Calculations on tetragonal MgAg2Cu [I4/mmm] with PET-OMAD-S (machine-learned potential) yield a volume of 15.6 Å³ per atom. Calculations on rhombohedral aluminum monotelluride (AlTe) [R3m] (2 GPa) with r2SCAN+rVV10 yield a volume of 29.3 Å³ per atom. Calculations on BeZn2STe2 [P63mc] with MACE-MPA-0 (machine-learned potential) yield a volume of 24.1 Å³ per atom. Calculations on trigonal silver aluminium selenide (AgAlSe2) [P3m1] (uniaxially strained by +0.5% along [1-100]) with DFT-HSE06 yield a volume of 21.5 Å³ per atom. Experimentally, unstrained AgAlSe2 (I-42d) has a volume of 23.83 Å³/atom (diffraction). With DFT (LDA), we obtain for orthorhombic La2Cu2Sn [Cmmm] a volume of 22.9 Å³ per atom. With TM, we obtain for monoclinic ordered SrBr0.25Cl1.75 [Pm] a volume of 30.1 Å³ per atom. With DFT-r2SCAN, we obtain for ω-titanium (uniaxially strained by +2.4% along [1-100]) a volume of 17.2 Å³ per atom. As measured, unstrained Ti (P63/mmc) has a volume of 17.66 Å³/atom (diffraction). With DFT-HSE06, we obtain for tetragonal CdHgZn2Te4 [P-4m2] a volume of 32.1 Å³ per atom. Calculations on Ti3Ag [Pm-3n] (-1% biaxial strain in the (001) plane) with HISS yield a volume of 16.5 Å³ per atom. Experimentally, unstrained Ti3Ag (P4/mmm) has a volume of 17.31 Å³/atom (diffraction). With r2SCAN-L, we obtain for cubic NbW2Mo [Fm-3m] a volume of 16.4 Å³ per atom. Calculations on tetragonal Mg2AuGaSe4 [I-42m] (6 GPa) with r2SCAN+D3(BJ) yield a volume of 22.9 Å³ per atom. With DFT-HSE06, we obtain for cubic BaSrCaWO6 [F-43m] a volume of 14.5 Å³ per atom.